DFT results

formula, space group, case, measured, method, remark, result
orthorhombic Mn5 Sn6, "Immm, No. 71", -, -, HSE03, not the ground state, net magnetization 1.71 μB/atom
tetragonal Pt2 Si2 Tb1, "I4/mmm, No. 139", -, -, PBEsol, -, density of electronic states g(E) within roughly 0.2 eV on either side of the Fermi level 1.747 states/eV per atom; spin polarization near the Fermi level -64.95 %; maximum local spin moment 5.738 Bohr magnetons
tetragonal Ag3 Bi1 Se4, "I-42m, No. 121", -, -, LDA, -, computed band gap 0.00 eV
tetragonal Mg1 Na1 Sb1, "P4/nmm, No. 129", -1% uniaxial strain parallel to [110], -, LAK, -, computed minimum direct band gap 1.615 eV
ZrS2I2, P-1, "+1.5% biaxial strain in the (001) plane, other dimensions held", -, ωB97X, -, computed band gap 6.81 eV
hexagonal Co5 Ir1, "P-62m, No. 189", "[1-100], [0001] shear strain component = +2.4%", -, vdW-DF-C09, -, computed band gap 0.00 eV
ZrSiO4, I41/amd, +2% biaxial strain in the (110) plane, -, HSE06, -, computed minimum direct band gap 6.698 eV; strain energy 8.648 meV per atom; mean in-plane stress σ_∥ (positive = tensile) 6.493 GPa
cubic Mo1 Os1 Ta2, "Fm-3m, No. 225", -, -, r²SCAN, -, stiffness matrix element C44 119.7 GPa; Poisson's ratio (Voigt–Reuss–Hill average) 0.281; longitudinal sound velocity v_l (polycrystalline) 5.338 km s⁻¹; aggregate shear-wave velocity V_S 2.945 km s⁻¹; elastic-constant Debye temperature T_D 385.7 K
cubic Pb3 S4 Zn1, "P-43m, No. 215", fixed Pb3ZnSe4 cell, -, PBEsol, -, computed band gap 0.19 eV
tetragonal Al1 Fe5 Mn2, "I4/mmm, No. 139", -, -, HSE06, doubtful: the cell isn't fully relaxed, computed band gap 0.00 eV
CdBi2S4, R-3m, "+1.5% uniaxial strain along [1-100], other dimensions held", -, PBEsol+D3(BJ), -, electron effective mass m* 0.17 m₀
monoclinic B1 C1 Ni2, "Cc, No. 9", -, -, r²SCAN, -, "D_calc 7.227 g/cm3; mean nearest-neighbour distance 1.769 Å; lattice parameter a 7.736 Å; unit-cell edge length b 5.583 Å; cell length c 6.585 Å; ∠(a, c) of the conventional cell 115.0 °"
rhombohedral Hg2 Pb3 Te5, "R-3m, No. 166", -, -, r²SCAN, -, volume 32.1 Å³/atom
monoclinic Ga1 Hg2 Pt2, "C2/c, No. 15", -, -, r²SCAN, -, "D_calc 14.90 g/cm3; mean nearest-neighbour distance 2.594 Å; lattice parameter a 9.715 Å; unit-cell edge length b 5.259 Å; cell length c 7.601 Å; ∠(a, c) of the conventional cell 98.80 °"
rhombohedral Al5 Mo1, "R-3c, No. 167", -, volume 15.47 Å³/atom (diffraction), r²SCAN, -, volume 15.2 Å³/atom
monoclinic Co1 Ni5, "P2/m, No. 10", +1.5% (100) biaxial strain, -, PBEsol, -, net magnetization 0.79 μB/atom